Task: estimate the PBE0@PBE result for HfZrSiGeO8 [I-4].
Answer: theoretical band gap 6.9 eV

Task: estimate the HSE result for tetragonal CrTaO₄ (chromium tantalate) [I4₁md, tetragonal].
Answer: net magnetic moment 0.5 μB/atom

Task: estimate the GGA-PBEsol result for tetragonal NaMgAs (1 0 0) [P4/nmm, tetragonal] (10.9 Å thick film).
Answer: surface energy 0.6 J/m2

Task: estimate the GGA-PBE result for trigonal CuGaSSe [P3m1, trigonal].
Answer: volume 21 Å³/atom

Task: estimate the r²SCAN result for monoclinic Nb₃CoNi₇ [Cm, monoclinic] (remark: doubtful: it includes the strain energy of another functional's geometry).
Answer: energy of mixing from Nb3Co8 and Nb3Ni8 in the C2/m structure 4.918 meV/atom

Q: What does AM05 give for the (10-10) surface of TaN [P-62m] (15.1 Å film) (remark: doubtful: it includes the strain energy of another functional's geometry)?
A: The surface energy is 3.8 J/m2.

Task: estimate the r2SCAN+D3(BJ) result for a neutral Be-on-Se antisite in zinc-blende BeSe [F-43m] (54-atom cell).
Answer: net spin moment of the cell 2 μB and largest spin moment on one atom 0.371 μB

Task: estimate the GGA-PBEsol result for Co3Sn2S2 [R-3m].
Answer: volume 15 Å³/atom
As measured, it has a volume of 15.54 Å³/atom (diffraction).

Q: What does GGA-PBEsol give for rock salt lead(II) selenide (0 0 1) [Fm-3m, cubic] (15.3 Å thick film)?
A: The theoretical band gap is 0.6 eV.
Experiment gives bulk PbSe (cubic, Fm-3m) a band gap of 0.28 eV (direct).

Task: estimate the LDA result for a neutral Si-on-Co antisite (next to 7 Si and 1 V) in rhombohedral VCoNiSi₃ [R3m, rhombohedral] (supercell size: 36 atoms, reference: pure elements) (remark: doubtful: it includes the strain energy of another functional's geometry).
Answer: formation energy 2.3 eV

Task: estimate the GGA-PBEsol result for tetragonal Ga₂Te₅ (digallium pentatelluride) [I4/m, tetragonal].
Answer: formation energy -0.2 eV/atom

Q: What does PET-MAD-S 1.6+D3(BJ) (machine-learned potential) give for a sheet of GaTe [R3m] (2 layers)?
A: The cleavage energy is 0.3 J/m2.

Task: estimate the GGA-PBE result for a Bi atom occupying a Ge lattice site (site 1 of 2) in orthorhombic ordered Ge₀.₇₅Si₀.₂₅O₂ [Cmmm, orthorhombic] (substitution level 1/6) (remark: doubtful).
Answer: net spin moment of the cell 0.250 μB and largest spin moment on one atom 0.059 μB

Q: What does GGA-PBEsol give for hcp hafnium (10-10) (8.2 Å thick film)?
A: The mean distance to the nearest neighbour is 3.024 Å, the distance between the film's outermost nuclei is 6.163 Å and the shortest distance between two atoms is 3.022 Å.

Q: What does r²SCAN give for SnPbSeTe [P4/nmm]?
A: The volume is 31 Å³/atom.

Task: estimate the r2SCAN+D3(BJ)-ATM result for bcc molybdenum (1 1 0) (15.5 Å thick film).
Answer: work function 4.6 eV
Experiment gives it a work function of 4.95 eV ((110) face).